At the r2SCAN meta-GGA level, Cs3GdCu2S4 in R-3m shows a cell volume per atom of 27.1 Å³ per atom.
According to r2SCAN+D3, monoclinic Cd2(OH)4·3H2O in C2 has a ρ of 3.53 g/cc and an energy relative to competing phases of 13 meV/atom.
According to r2SCAN with independent particles and HSE06's gap, rhombohedral sodium lutetium sulfide in R-3m (gap: HSE06, wavelength: 589, thickness: 500) has an ion-clamped dielectric constant within the independent-particle approximation (IPA) of 4.92.
At the r2SCAN meta-GGA level, monoclinic Mn2CrVTe4 in C2/c shows a current spin polarization along the optimal direction of 0.0 %, a maximum altermagnetic splitting ΔE_max of 0.00 eV, a mean altermagnetic spin-splitting energy ⟨ΔE⟩ of 0.000 eV and a stabilization energy of the best altermagnetic state over the best non-altermagnetic state of -25.2 meV per magnetic atom.
At the r2SCAN meta-GGA level, tetragonal CsKPb2F6 in I-42m shows an enthalpy of formation of -2.66 eV atom⁻¹.
At the r2SCANh level, tetragonal strontium yttrium tantalate in I4/m shows a calculated band-gap energy of 5.31 eV. As measured, Sr2YTaO6 (P21/c) has a band gap of 4.7 eV (powder, diffuse reflectance).
According to r2SCAN+U, rhombohedral Mn2(CO3)(SeO3) in R3 has an enthalpy of formation of -1.57 eV atom⁻¹.
According to DFT (PBE), tetragonal barium titanate in P41 has an enthalpy of formation of -3.10 eV atom⁻¹. Measurements on BaTiO3 (P4mm) find a formation enthalpy of -1659.8 kJ/mol (298 K).
According to r2SCAN+D4, monoclinic CH3BF2 in P21/m has a ρ of 1.47 g/cc and an energy relative to competing phases of 4 meV/atom.
According to r2SCAN meta-GGA, trigonal LiAlSBr2 in P3m1 has a magnetization M of 0.00 μ_B/atom.
At the HSE06 hybrid DFT level, orthorhombic K2AuSb in Cmcm shows a calculated band-gap energy of 1.47 eV.
According to r2SCAN meta-GGA, monoclinic KAu3Sn2 in C2/m has a calculated band-gap energy of 0.00 eV.
According to r2SCAN+U+rVV10, tetragonal Ca2NiO2Cl2 in I4/mmm has a calculated band-gap energy of 2.47 eV.
According to r2SCAN+rVV10, tetragonal BaGa2Te4 in I422 has a ρ of 5.37 g/cc, an energy relative to competing phases of 7 meV/atom and a cohesion energy of 3.54 eV atom⁻¹.
According to r2SCAN meta-GGA, Lu4NiGa in Imm2 (no spin) has an enthalpy of formation of -0.40 eV atom⁻¹.
According to r2SCAN+U, orthorhombic RbNiO2 in Ima2 has a cell volume per atom of 16.2 Å³ per atom.